LDA gives perovskite-phase LaScO3 ((111) layer biaxially strained by +2%, P21/c space group, pseudocubic axes a, b, c sorted from shortest to longest) (remark: not checked against measurements) a lattice constant a of 4.013 Å, a lattice constant b of 4.013 Å, a lattice constant c of 4.037 Å, a volume per formula unit of 64.95 Å³, a mean bond angle at the anions that join octahedra of 148.1 degrees and a largest deviation of a cell angle from 90° of 1.7 degrees. r2SCAN+rVV10 predicts that layered hexagonal (held flat) GaN with Sc on 25% of the cation sites, with the dopants filling adjacent basal planes in turn (stress-free, Ga36Sc12N48 cell) has a lattice constant a of 3.450 Å and a lattice constant c of 4.465 Å. In the lab, Ga2NiSc (Cmcm) shows a = 4.037, b = 9.552, c = 6.467 Å (diffraction, on the paper's own axes). r2SCAN predicts that orthorhombic Ga2NiSc in Cmcm (a < c < b) has a lattice constant a of 4.012 Å, a lattice constant b of 9.509 Å and a lattice constant c of 6.415 Å. As measured, Re (P63/mmc) has a = 2.76, c = 4.458 Å (293 K). r2SCAN gives hexagonal close-packed Re (remark: the lattice has imaginary phonons at 295 K in one or more functionals) a lattice constant a of 2.7583 Å and a lattice constant c of 4.462 Å.